Simulation summary

InAlP2 (space group P3m1) by HSE06@PBE → calculated band gap 2.16 eV [measured: In0.5Al0.5P (zincblende random alloy, F-43m): smallest direct gap 2.6 eV (film, low-temperature optical absorption)]
Mn4O3S3 (space group R32) by PBE → lattice constant a 5.496 Å, lattice constant c 15.15 Å, density 4.574 g/cm³, mean distance to the nearest neighbour 2.107 Å, shortest distance from Mn to its first shell of neighbours 2.027 Å, longest distance from Mn to its first shell of neighbours 2.237 Å